Calculated properties

[HSE06] Pd3PtAg2S6 (P-3m1), at 8 GPa (remark: without LO-TO splitting): highest phonon wavenumber at q = 0 (without LO–TO splitting) = 379 cm-1
[rVV10] MnS2 (R-3m): lowest zone-center optical phonon frequency (negative if imaginary) = 239.3 cm-1
[PBEsol] Cd4MgSeTe4 (I-4m2): c13 = 36.28 GPa, c33 = 51.76 GPa, c44 = 18.82 GPa, VRH Poisson's ratio = 0.353, isotropic aggregate VP = 3.339 km/s, isotropic aggregate VS = 1.591 km/s
[mBEEF] sphalerite-type CdTe: atomic volume = 35.4 A^3/atom [observed: volume 34.01 Å³/atom (diffraction)]
[PET-OMat-S (machine-learned potential)] ZnSiN2 (R-3m), under uniaxial strain of +1% in the [0001] direction: atomic volume = 8.9 A^3/atom
[WC] CdZn4Te4S (I-4): computed band gap = 0.94 eV
[SevenNet-0 (machine-learned potential)] LaIrIn3 (I4mm): formation enthalpy = -0.45 eV atom⁻¹
[r2SCAN] CaCdSi (P4/nmm): density of states N(E) averaged over approximately EF ± 0.4 eV = 0.186 states/eV per atom, maximum zone-centre vibrational frequency of the computational cell = 268.7 cm-1
[HSE06] CsRb4ICl4 (Imm2): average distance between Cl and its 6 nearest neighbours = 3.429 Å
[r2SCAN] YIn3GaN5 (R3m), in the ScIn3GaN5 lattice: lowest zone-center optical phonon frequency (negative if imaginary) = 29.87 cm-1
[PBEsol] Sr2ScAg3 (P4/mmm): in-plane ρλ product = 11.56 10⁻¹⁶ Ω m², ρλ product along [001] = 18.69 10⁻¹⁶ Ω m², VRH Poisson's ratio = 0.310, isotropic aggregate VP = 3.447 km/s, isotropic aggregate VS = 1.808 km/s, Debye characteristic temperature from elastic data = 206.5 K
[PBEsol] Mo3Ru (P4/mmm): B0 = 287 GPa